Formula	Space group	measured	Theory	Theoretical minimum direct band gap [eV]
CdZn4Se5	I-4m2	Cd0.2Zn0.8Se (alloy, zincblende, F-43m): band gap 2.37 eV (film, 300 K, spectroscopic ellipsometry)	HSE06	2.11